Calculated properties

Ti3Au2B4 in P-3m1 was studied in r2SCAN, where its bulk modulus equals 190 GPa.

CuGeAsTe in Pmn2_1 was studied in r2SCAN, where its calculated band gap equals 0.00 eV.

Within r2SCAN+rVV10, Zr2VW2ReO16 in P-1 is found to have a formation energy of -2.54 eV per atom.

BiGeSe2I in C2/m was studied in r2SCAN+D4, where its density equals 6.17 g/cm³ and its energy above competing phases equals 67 meV/atom.

ZrSiBi in P4/nmm was studied in r2SCAN+rVV10, with faces that a learned potential relaxed and DFT didn't, where its formation energy of a 5 nm particle, from slabs that a learned potential relaxed and DFT didn't equals -0.276 eV per atom.

W3MnIr4 in P2/m was studied in r2SCAN, where its magnetic moment equals 0.00 μB per atom.

Be4TaN4 in P6_3/mmc was studied in r2SCAN, where its formation energy equals -1.08 eV per atom.

CdAl3PbAs5 in P1 was studied in r2SCAN+rVV10, where its volume equals 25.1 Å³ per atom.

Within r2SCAN+rVV10, Mg2HfSn2Se8 in P43 is found to have a shear modulus of 17 GPa and a Young's modulus of 46 GPa.

YB3C3 in Pm-3n was studied in r2SCAN, where its volume equals 7.9 Å³ per atom.

Within r2SCAN, PtCu8 in I4/mmm is found to have a volume of 11.9 Å³ per atom.

Measurements on WSeS (alloy, P63/mmc) find an optical gap of 1.77 eV (1 layer, micro-photoluminescence peak). WSeS in R3m was studied in HSE06, where its calculated least direct gap equals 2.23 eV.

Within r2SCAN, Mg2Ir5BeB2 in P4/mbm is found to have a volume of 12.2 Å³ per atom.

Within r2SCAN, Mg2Ru4Al3 in I4/mmm is found to have a bulk modulus of 123 GPa.

Ba10Zr4TiS20 in I4/m was studied in vdW-DF3-opt2, where its density equals 4.28 g/cm³ and its energy above competing phases equals 5 meV/atom.

a (112)-oriented SrRhGe3 surface in I4mm was studied in r2SCAN, where its surface energy equals 0.95 J/m².

Within r2SCAN, the (010) surface of MgB12C2 in Imma is found to have a surface energy of 2.81 J/m².

NaIn3Se3 in Pnnm was studied in HSE06, where its calculated least direct gap equals 1.35 eV and its calculated band gap with spin-orbit coupling equals 1.31 eV.

Within r2SCAN+rVV10, a (110)-oriented Ti2MoHg surface in Fm-3m is found to have a work function of 4.56 eV.

AlSiTe3 in P-31m was studied in r2SCAN+D4, where its shear modulus equals 17 GPa and its Young's modulus equals 43 GPa.

Within r2SCAN+rVV10, Ca4Be3(SeO4)F12 in P-4m2 is found to have an energy above competing phases of 11 meV/atom.

K23In(CN2)12 in Cm was studied in B3LYP, where its volume equals 18.9 Å³ per atom.

Measurements on Ni31Si12 (P321) find a volume of 11.01 Å³/atom (diffraction). Within r2SCAN, Ni31Si12 in P321 is found to have a volume of 10.7 Å³ per atom.

LaTeI in Pnma was studied in HSE06, where its calculated band gap equals 2.18 eV.